{"formula": "Cs4Sb3Cl3", "sg": "Cm", "xc": "DFT-PBEsol", "volume [Å³ per atom]": 46.0}
{"formula": "Li4MgZnSiGeO8", "sg": "Pm", "case": "at 1.5 GPa", "xc": "PET-OMat-S (machine-learned potential)", "volume [Å³ per atom]": 10.6}
{"formula": "MnFe", "sg": "P-6m2", "xc": "DFT (LDA)", "calculated band gap [eV]": 0.00}
{"formula": "PbTiO2S", "sg": "P4mm", "xc": "DFT-PBEsol", "volume [Å³ per atom]": 16.4}
{"formula": "Cs2InYBr6", "sg": "Fm-3m", "case": "same cell size and shape as Cs2NaYBr6", "xc": "MACE-MPA-0 (machine-learned potential)", "remark": "without LO-TO splitting", "top optical phonon [cm⁻¹]": 199}
{"formula": "IrCo2", "sg": "Immm", "case": "+1.5% biaxial strain in the (010) plane", "xc": "PET-OMat-S (machine-learned potential)", "volume [Å³ per atom]": 12.2}
{"formula": "GaAl2B3N6", "sg": "P3m1", "case": "+4.5% shear strain between [11-20] and [1-100]", "xc": "DFT-PBEsol", "hole mass (harmonic mean over directions) [m_e]": 0.709, "energy relative to the unstrained cell [meV/atom]": 6.581, "shear stress [GPa]": 5.439}
{"formula": "MoSe2", "case": "freestanding sheet, in-plane εxx = εyy = +3%", "xc": "DFT-PBE", "energy relative to the unstrained cell [meV/atom]": 21.79, "mean in-plane stress, positive in tension [N/m]": 3.483}
{"formula": "Pb2TiSnO6", "sg": "Pmm2", "xc": "DFT (LDA)", "remark": "doubtful", "mean electron mass [electron masses]": 0.74}
{"formula": "Tl4O3", "case": "freestanding sheet", "xc": "DFT (LDA)", "ionization potential [eV]": 4.84}
{"formula": "Ca7Co2VO12", "sg": "R32", "xc": "PBE+U", "largest spin moment on one atom [μB]": 1.050}
{"formula": "GeS", "case": "freestanding sheet", "xc": "PET-OMAD-S (machine-learned potential)", "mean in-plane Young's modulus of the sheet [N/m]": 31.57}
{"formula": "MnSe", "sg": "R-3m", "case": "biaxially strained by +1% in the (0001) plane", "xc": "DFT-PBE", "lattice constant a [Å]": 3.858, "lattice constant c [Å]": 9.224, "density [g/cm³]": 5.609, "mean distance to the nearest neighbour [Å]": 2.707, "shortest distance from Mn to its first shell of neighbours [Å]": 2.707, "longest distance from Mn to its first shell of neighbours [Å]": 2.707, "measured": "unstrained MnSe (cubic, Fm-3m): density = 5.35 g/cm³"}
{"formula": "Y2PCl3", "sg": "P4/mmm", "case": "biaxially strained by -1.5% in the (100) plane", "xc": "DFT-PBEsol", "lattice constant c [Å]": 5.144, "density [g/cm³]": 3.449, "mean distance to the nearest neighbour [Å]": 2.612, "shortest distance from Cl to its first shell of neighbours [Å]": 2.572, "longest distance from Cl to its first shell of neighbours [Å]": 2.739, "strain normal to the (100) plane [%]": 0.271}
{"formula": "orthorhombic MgGeN2", "sg": "Pna21", "xc": "DFT-PBEsol", "hole mass (harmonic mean over directions) [m_e]": 0.567}
{"formula": "TiWS3Se", "sg": "P3m1", "case": "+0.75% biaxial strain in the (0001) plane", "xc": "PBE+D3(BJ)", "remark": "doubtful", "density of states within about 0.2 eV of the Fermi level [states/eV per atom]": 0.282}
{"formula": "KBaNiO3", "sg": "Cmce", "xc": "DFT-r2SCAN", "largest spin moment on one atom [μB]": 1.760}
{"formula": "PdNi3Ge2Si2", "sg": "Pm", "xc": "DFT-PBE", "density of states within about 0.2 eV of the Fermi level [states/eV per atom]": 0.299}
{"formula": "β-MgPd3", "sg": "Pm-3m", "xc": "EAM (force field)", "shear modulus (Hill average) [GPa]": 29.68, "Young's modulus (Hill average) [GPa]": 82.74, "elastic constant C11 [GPa]": 148.0, "elastic constant C12 [GPa]": 120.6, "elastic constant C44 [GPa]": 49.43, "Poisson's ratio (Hill average)": 0.394}
{"formula": "Ba2MgBr6", "sg": "P-3m1", "xc": "PET-MAD-S 1.6 (machine-learned potential)", "remark": "without LO-TO splitting", "top optical phonon [cm⁻¹]": 304}
{"formula": "TaNbC2", "sg": "P-6", "case": "[0001] axis strained uniaxially by +0.75%", "xc": "DFT-PBE", "mean transverse strain [%]": -0.289}
{"formula": "AgTlSe2", "sg": "R-3m", "xc": "PET-OMat-S (machine-learned potential)", "bulk modulus [GPa]": 45}
{"formula": "Bi2TiAlO6", "sg": "P4/mmm", "xc": "SCAN", "calculated band gap [eV]": 0.00}
{"formula": "Ag2MnN2", "sg": "P-3m1", "xc": "PW91", "volume [Å³ per atom]": 12.3}
{"formula": "Ba2NbRuO6", "sg": "Fm-3m", "xc": "SevenNet-l3i5 (machine-learned potential)", "bulk modulus [GPa]": 166}
{"formula": "LaNbO4", "sg": "P2/c", "xc": "DFT-PBE", "mean distance from the La site to its 8 nearest neighbours [Å]": 2.519}
{"formula": "AlTaO4", "sg": "Cmmm", "case": "biaxially strained by +1% in the (100) plane", "xc": "DFT-PBE", "lattice constant a [Å]": 6.428, "lattice constant b [Å]": 6.655, "lattice constant c [Å]": 3.034, "density [g/cm³]": 6.957, "mean distance to the nearest neighbour [Å]": 1.975, "shortest distance from Al to its first shell of neighbours [Å]": 1.951, "measured": "unstrained AlTaO4 (alumotantite, Pbcn): density = 7.47 g/cm³"}
{"formula": "MgBi2O5", "sg": "Cmcm", "case": "external pressure of 6 GPa", "xc": "rSCAN", "density of states within about 0.4 eV of the Fermi level [states/eV per atom]": 0.266}
{"formula": "Na3FeO4", "sg": "Pmn21", "case": "biaxially strained by -0.8% in the (001) plane", "xc": "DFT-PBE", "largest spin moment on one atom [μB]": 2.100}
{"formula": "Cd3HgZn2Se6", "sg": "P3m1", "case": "+1.5% biaxial strain in (0001), no Poisson relaxation", "xc": "PET-MAD-S 1.6+D3(BJ) (machine-learned potential)", "energy relative to the unstrained cell [meV/atom]": 4.002, "mean in-plane stress, positive in tension [GPa]": 1.599}
{"formula": "CaV2O6", "sg": "C2/m", "case": "[001] axis strained uniaxially by -0.5%", "xc": "DFT-PBEsol", "lattice constant b [Å]": 3.634, "lattice constant c [Å]": 7.124, "density [g/cm³]": 3.025, "mean distance to the nearest neighbour [Å]": 1.774, "shortest distance from O to its first shell of neighbours [Å]": 1.623, "longest distance from O to its first shell of neighbours [Å]": 1.988, "measured": "CaV2O6 (C2/m): a = 10.049, b = 3.671, c = 7.033 Å (powder XRD, on the paper's own axes)"}
{"formula": "cubic LaH2", "xc": "PBE+D3(BJ)", "remark": "without LO-TO splitting", "top optical phonon [cm⁻¹]": 969}